r2SCAN+rVV10 run on zinc-blende AlSb(110) finished: semilocal electron affinity χ = E_vac − E_C = 3.63 eV, semilocal ionization energy = 5.02 eV; vs measured: electron affinity 3.65 eV (single crystal, (110) face, photoelectric threshold minus gap), ionisation energy 5.22 eV ((110) face)
r2SCAN meta-GGA run on orthorhombic Nd3O7Sb(101) (Cmcm) (remark: 4f levels left out) finished: semilocal electron affinity χ = E_vac − E_C = 2.49 eV, semilocal ionization energy = 6.13 eV